Calculated properties

When aluminium antimonide (AlSb) is calculated with vdW-DF2, the formation energy is -0.35 eV per atom. Experimentally, AlSb (F-43m) has a formation enthalpy of -0.2612 eV/atom (298 K, tabulated standard enthalpy).
We ran B3LYP on K2ZnSn2Se6 [P4/ncc] and found that its volume is 34.3 Å³ per atom. When K2ZnSn2Se6 (P4/ncc) is measured, the volume is 29.55 Å³/atom (293 K, diffraction).
We ran AM05 on TiS3 [P21/m] (remark: it relaxed far from the starting structure) and found that its lattice constant a is 4.932 Å, its lattice constant b is 3.370 Å, its lattice constant c is 12.576 Å and its cell angle β is 93.93 degrees. Experimentally, it has a = 4.973, b = 3.405, c = 8.815 Å (powder XRD at room temperature, on the paper's own axes).
When orthorhombic lanthanum indium oxide is calculated with optB86b-vdW, the formation energy is -2.69 eV per atom.
We ran HSE06 on Rb2Cu2TiS4 [P4_2/mcm] and found that its formation energy is -1.20 eV per atom.
We ran PBE+D3 on Tb4GaSbS9 [Aea2] and found that its volume is 21.4 Å³ per atom. Experiment gives it a volume of 21.94 Å³/atom (293 K, diffraction).
We ran optB88-vdW on 2H-gallium monosulfide and found that its elastic constant C33 is 37.8 GPa, its elastic constant C44 is 9.9 GPa and its elastic constant C66 is 39.7 GPa. Measurements on GaS (P63/mmc) find a C33 of 38 GPa (Brillouin scattering by Polian et al.), a C44 of 8 GPa and a C66 of 44.3 GPa (Brillouin scattering by Polian et al.).
We ran BEEF-vdW on CoP3 [Im-3] and found that its isotropic shear modulus is 114 GPa, its isotropic Young's modulus is 269 GPa, its isotropic Poisson's ratio is 0.179, its elastic constant C11 is 300 GPa, its elastic constant C12 is 59.4 GPa and its elastic constant C13 is 59.4 GPa.
We ran r2SCAN0 on fluorite-type lutetium dihydride and found that its volume is 10.5 Å³ per atom. As measured, it has a volume of 10.62 Å³/atom (diffraction).
We ran r2SCAN+D3 on chalcopyrite AGS and found that its static dielectric constant is 8.9. Experimentally, it has a static permittivity of 8.37 (chalcopyrite).
We ran SCAN on Bi2Ge3O9 [P6_3/m] and found that its formation energy is -1.57 eV per atom.
We ran r2SCAN+D3 on KNb3O8 [Cmcm] and found that its lattice constant a is 3.791 Å, its lattice constant b is 21.195 Å and its lattice constant c is 8.913 Å. As measured, KNb3O8 (Cmcm) has a = 3.799, b = 21.16, c = 8.903 Å (diffraction, on the paper's own axes).